Computed values

We ran r2SCAN on ZrTiFe (Imma) (remark: metallic, and in good metals electrons carry most of the heat) and found that its Pugh's ratio B/G is 2.24, its compressional wave velocity is 5.21 km/s, its sound velocity vT (shear mode) is 2.76 km/s, its average acoustic velocity is 3.08 km/s, its Debye temperature TD is 358 K and its minimum phonon thermal conductivity is 0.91 W/(m·K).

When ordered Cr2In0.5Ga0.5N (P-6m2) is calculated with r2SCAN (remark: metallic, and in good metals electrons carry most of the heat), the Pugh's ratio B/G is 1.40, the compressional wave velocity is 6.21 km/s, the sound velocity vT (shear mode) is 3.76 km/s, the average acoustic velocity is 4.15 km/s, the Debye temperature TD is 533 K and the minimum phonon thermal conductivity is 1.4 W/(m·K).

When Nb2WB2 (P4/mbm) is calculated with r2SCAN (remark: metallic, and in good metals electrons carry most of the heat), the Pugh's ratio B/G is 1.39, the compressional wave velocity is 7.26 km/s, the sound velocity vT (shear mode) is 4.40 km/s, the average acoustic velocity is 4.86 km/s, the Debye temperature TD is 628 K and the minimum phonon thermal conductivity is 1.7 W/(m·K).

We ran r2SCAN on FeSi2 (iron disilicide) (C2/m) and found that its Pugh's ratio B/G is 1.60, its compressional wave velocity is 7.93 km/s, its sound velocity vT (shear mode) is 4.63 km/s, its average acoustic velocity is 5.14 km/s, its Debye temperature TD is 667 K and its minimum phonon thermal conductivity is 1.8 W/(m·K). Experimentally, FeSi2 (Cmce) has a mean speed of sound of 5.663 km/s (average sound velocity). Experimentally, FeSi2 (beta, Cmce) has a Debye temperature of 618 K (from Mössbauer f-factor, 300-850 K, Mössbauer spectroscopy).

We ran r2SCAN on Ti2TaV2B6 (Cmmm) (remark: metallic, and in good metals electrons carry most of the heat) and found that its Pugh's ratio B/G is 1.15, its compressional wave velocity is 9.06 km/s, its sound velocity vT (shear mode) is 5.76 km/s, its average acoustic velocity is 6.33 km/s, its Debye temperature TD is 888 K and its minimum phonon thermal conductivity is 2.5 W/(m·K).

We ran r2SCAN+rVV10 on ordered Ba0.75Ca0.25Se (Cmmm) and found that its Pugh's ratio B/G is 1.70, its compressional wave velocity is 4.02 km/s, its sound velocity vT (shear mode) is 2.30 km/s, its average acoustic velocity is 2.56 km/s, its Debye temperature TD is 236 K and its minimum phonon thermal conductivity is 0.46 W/(m·K).

We ran r2SCAN on Mg2ZrSn (P4/mmm) (remark: metallic, and in good metals electrons carry most of the heat) and found that its Pugh's ratio B/G is 1.39, its compressional wave velocity is 5.34 km/s, its sound velocity vT (shear mode) is 3.24 km/s, its average acoustic velocity is 3.58 km/s, its Debye temperature TD is 385 K and its minimum phonon thermal conductivity is 0.86 W/(m·K).

When RuRhPt2 (R3m) is calculated with r2SCAN (remark: metallic, and in good metals electrons carry most of the heat), the Pugh's ratio B/G is 2.43, the compressional wave velocity is 5.08 km/s, the sound velocity vT (shear mode) is 2.62 km/s, the average acoustic velocity is 2.93 km/s, the Debye temperature TD is 358 K and the minimum phonon thermal conductivity is 0.97 W/(m·K).